First-principles data

With PBE, we obtain for CdScInO₄ (space group R3m) (+3% strain along [0001], no Poisson relaxation) a direction-averaged hole mass mh (harmonic mean) of 2.258 m_e, an E(ε) − E(0) of 8.234 meV per atom and a tension-positive uniaxial stress of 6.079 GPa. Calculations on LaSO (space group Cmce) (-0.75% biaxial strain parallel to (001)) with PBEsol yield an E(ε) − E(0) of 1.147 meV per atom and a mean biaxial stress (tension positive) of -1.288 GPa. With LDA, we obtain for GaBNAs (space group P3m1) (keeping the GaBNP lattice) a N(E) within ~0.2 eV of EF of 0.249 states/eV per atom and a mean Fermi velocity ⟨vF⟩ of 9.831 10⁵ m/s. Calculations on ordered Sn₀.₂₅Ge₀.₇₅Se (space group Pm) (-3.6% strain along [010], no Poisson relaxation) with rev-vdW-DF2 yield an E(ε) − E(0) of 8.869 meV per atom and a tension-positive uniaxial stress of -3.235 GPa. With r²SCAN+D3(BJ), we obtain for AuO₂F₆ (space group P-1) (-1% axial strain in the [100] direction) a length of lattice vector a of 4.673 Å, a lattice parameter b of 4.970 Å, a lattice constant c of 5.093 Å, a ρ of 5.078 g/cm3, an average nearest-neighbor distance ⟨dNN⟩ of 1.751 Å and a shortest Au nearest-neighbour distance of 1.916 Å. Measurements on AuO2F6 (P-1) find a = 4.935, b = 4.98, c = 5.013 Å (single crystal, 151 K, single-crystal X-ray diffraction, on the paper's own axes). Calculations on Ag₅Pb₂O₆ (space group P-31m) (-1.5% biaxial strain parallel to (11-20)) with WC yield a N(E) within ~0.4 eV of EF of 0.118 states/eV per atom. Calculations on ScGa₃O₆ (space group Cm) with PBE (remark: doubtful: it includes the strain energy of another functional's geometry) yield an enthalpy of formation of -2.27 eV per atom. With PBEsol, we obtain for GdLuO₃ (space group P3m1) (keeping the GdScO₃ lattice) an average nearest-neighbor distance ⟨dNN⟩ of 2.209 Å and a mean distance between the lutetium site and the 4 closest atoms of 2.127 Å. Calculations on ordered Sc₀.₂₅In₀.₇₅N (space group Pm-3m) with PBE yield a length of lattice vector a of 4.668 Å, a ρ of 7.273 g/cm3 and an average nearest-neighbor distance ⟨dNN⟩ of 2.334 Å. With LDA, we obtain for fcc niobium an atomic volume of 17.7 Å^3/atom. When Nb (Im-3m) is measured, the volume is 17.98 Å³/atom (diffraction). With r²SCAN+rVV10, we obtain for hexagonal Sb2Te (space group P-3m1) (remark: doubtful) a N(E) within ~0.2 eV of EF of 0.091 states/eV per atom. With r²SCAN, we obtain for Cd₂NbVO₇ (space group Ima2) a net magnetization of 0.00 μB/atom. With optB88-vdW, we obtain for SbNbAs₂Cl₂ (space group P-6m2) an enthalpy of formation of -0.27 eV per atom. Calculations on La2VMoN4 (space group P-6m2) with PBE yield an enthalpy of formation of -0.78 eV per atom. With r²SCAN, we obtain for mercuric sulfate (space group F-43m) an atomic volume of 25.0 Å^3/atom. In the lab, HgSO4 (Pmn21) shows a volume of 12.59 Å³/atom (diffraction). Calculations on CO2 (space group P6222) with r²SCAN+rVV10 yield a theoretical band gap of 6.75 eV.